Computed values

LDA run on GeS in R3m, -3% biaxial strain in the (0001) plane finished: calculated band gap = 0.00 eV; vs measured: unstrained GeS (Pnma): band gap 1.59 eV (single crystal, room-temperature absorption)
r2SCAN run on CaS2 in I4/mmm, #139 finished: enthalpy of formation = -1.46 eV atom⁻¹